CuNbO3 [C2/m], +1% uniaxial strain along [001] / AM05 / theoretical minimum direct band gap 1.234 eV; vs experiment: unstrained CuNbO3 (C2/m): smallest direct gap 2.09 eV (powder, diffuse reflectance)
HfTa2Cu3Zn6 [Cmm2] / r2SCAN / atomic volume 14.5 Å3/atom